Within r2SCAN meta-GGA, η-TiNi3 (P63/mmc) is found to have a mean atomic volume of 11.4 Å3/atom. When TiNi3 (P63/mmc) is measured, the volume is 11.67 Å³/atom (diffraction).
the (112̄0) 6H hexagonal perovskite Ba₃Cr₂MoO₉ surface was studied in r2SCAN meta-GGA, where its surface formation energy equals 1.16 J/m^2.
Within r2SCAN+U+rVV10, Sr2CuTeO6 (I4/m) is found to have a modulus of rigidity of 57 GPa and a Young's modulus of 152 GPa.
Within r2SCAN meta-GGA, MnFe (Pmma, no. 51) is found to have a magnetization M of 0.00 μB per atom.
ZrV3O9 (C2) was studied in r2SCAN+U, where its ρ_calc equals 3.64 g/cm3 and its energy relative to the most stable decomposition products equals 69 meV/atom.
Within r2SCAN+rVV10, NaSi₂N₃ (Cmc2₁, no. 36) is found to have a mean atomic volume of 10.5 Å3/atom. In the lab, it shows a volume of 10.59 Å³/atom (293 K, diffraction).
Within r2SCAN meta-GGA, CaCl2-type PtO₂ is found to have a ΔE_f of -0.62 eV/atom. Measurements on PtO2 (phase not stated) find a formation enthalpy of -133.98 kJ/mol (298 K).
Mg₆GeO₈ (Fm3̄m, no. 225) was studied in G0W0 with the Bethe-Salpeter equation (from r2SCAN), where its calculated E_g^opt (G0W0+BSE) equals 7.12 eV, its lowest direct excitonic transition energy from G₀W₀ and the Bethe–Salpeter equation equals 7.12 eV and its calculated E_b of the optical-gap exciton equals 0.49 eV.
NiVO4 (C2/c) was studied in HSE06 hybrid DFT, where its calculated electronic band gap equals 2.04 eV.
Cs₂HgSnSe₄ (I4̄2m, no. 121) was studied in r2SCAN meta-GGA, where its magnetization M equals 0.00 μB per atom.
Within AFQMC on cohesion (with the RPA's size correction), LiTl₂InF₆ (Fm3̄m, no. 225) is found to have an E_coh (AFQMC) of 3.936 eV/atom and a correlation share of E_coh of 35 %.
the (213) BeGeP₂ surface (I4̄2d, no. 122) was studied in r2SCAN meta-GGA (remark: may be polar), where its surface formation energy equals 1.29 J/m^2.
Within r2SCAN meta-GGA, TaPt₈ (I4/mmm, no. 139) is found to have a K_0 of 274 GPa.
Within r2SCAN, of the electrons alone, at long wavelengths, Al₂Si₂O₇ (C2/c, no. 15) is found to have a RI of 1.648 and a birefringence magnitude of 0.013. As measured, Al2Si2O7 (high-pressure phase) has a refractive index of 1.757 (at 589 nm, mean index, synthesised above about 100 kbar, possible OH content).
Within r2SCAN+U, Li₄V₃OF₁₁ (P1, no. 1) is found to have a ΔE_f of -3.12 eV/atom.
Within HSE06 fit to orders, perovskite ErCrO₃ (transition: Néel) is found to have a mean-field T_N from exchange constants fitted to magnetic orderings in HSE06 of 91 K, a θ_CW (HSE06, fit to magnetic configurations) of -93 K, a HSE06 spin-wave bandwidth from exchange constants fitted to magnetic orderings of 16 meV and a magnon velocity from HSE06 energy mapping of 5.7 km/s.